Calculated properties

N12-SX run on BeZn4S3Te2 in R3m, +2% biaxial strain in the (10-10) plane finished: theoretical electronic band gap = 1.23 eV
r²SCAN run on TaNbPt2Pd8 in C2/m, +1.5% uniaxial strain along [100] finished: theoretical electronic band gap = 0.00 eV
r²SCAN run on NaSr4B3N6 in Im-3m, #229, keeping the NaBa4B3N6 lattice finished: theoretical electronic band gap = 2.07 eV
rVV10 run on CaPb2Br5Cl in Cm, #8 finished: theoretical electronic band gap = 3.02 eV
HSEsol run on TiPt3S8 in P-3m1, #164 finished: theoretical electronic band gap = 0.61 eV
DD-RSH-CAM run on SnNb2O6 in C2/c, -3.6% uniaxial strain along [100] finished: theoretical electronic band gap = 2.78 eV [expt.: unstrained SnNb2O6 (C2/c): optical gap = 2.33 eV (roughly, with about 2.45 eV in most powders from a flux, at an unstated temperature, by diffuse reflectance)]
GFN1-xTB (tight binding) run on h-boron nitride in P63/mmc, #194, shear strain of +2.4% between the [11-20] and [0001] directions finished: theoretical electronic band gap = 3.98 eV [expt.: unstrained BN (hexagonal, P63/mmc): band gap = 6.4 eV (approximate)]
PBEsol+D3(BJ) run on magnesium bromide in I-42d, #122, keeping the MgCl2 lattice finished: theoretical electronic band gap = 4.05 eV [expt.: unstrained MgBr2 (P-3m1): band gap = 8.2 eV]
HSE06 run on NbO-type molybdenum mononitride finished: theoretical electronic band gap = 0.00 eV [expt.: MoN (hexagonal, ordered, P63mc): band gap = 0 eV (a metal, no gap)]
r2SCAN+rVV10 run on PbBrI in P21/m, #11 finished: theoretical electronic band gap = 2.79 eV
HISS run on Ga5As4Sb in Imm2 finished: theoretical electronic band gap = 1.36 eV
B3PW91 run on Ga4B3As7 in R3m, #160 finished: theoretical electronic band gap = 1.39 eV